Crystal	Symmetry	System	Method	Remark	Highest zone-center phonon [cm⁻¹]	measured
LiBa2O3	Immm	-	DFT (PBEsol)	without LO-TO splitting	432	-
Hf2O	P-3m1	-	PET-OMAD-S (machine-learned potential)	without LO-TO splitting	431	-
GeS2	P3_121	ε_biax = +1.5% in the (0001) plane, all other strains zero	HSE06 hybrid DFT	without LO-TO splitting	416	-
AlRu3Nb4	P4/mmm	-	PET-OMAD-S (machine-learned potential)	without LO-TO splitting	290	-
S	Cmcm	-	r²SCAN+D3(BJ)	without LO-TO splitting	746	S (orthorhombic (rhombic), Fddd): highest zone-centre phonon = 477 cm⁻¹ (100 K, Raman-active Ag internal mode, Raman scattering)
Si2STeSe2	Cm	-	DFT-LDA	without LO-TO splitting	541	-
SnGeO4	Cmmm	-	r2SCAN meta-GGA	without LO-TO splitting	808	-
I3F	Cmc21	-	PBEsol+D3	without LO-TO splitting	362	-
Si4GeSn3	Amm2	-	DFT (PBEsol)	without LO-TO splitting	430	-
alpha-Sn	Fd-3m	+0.5% (110) biaxial strain	GFN1-xTB (tight binding)	without LO-TO splitting	214	Sn (alpha-Sn, diamond structure, Fd-3m): highest zone-centre phonon = 197 cm⁻¹ (film, Raman spectroscopy)
SnGe2SiTe8	P-4	-	r2SCAN meta-GGA	doubtful: it relaxed to a cell whose proportions differ from the given one's by over 8%; without LO-TO splitting	368	-
Al3Li2Sr	P6/mmm	-	DFT (PBEsol)	without LO-TO splitting	448	-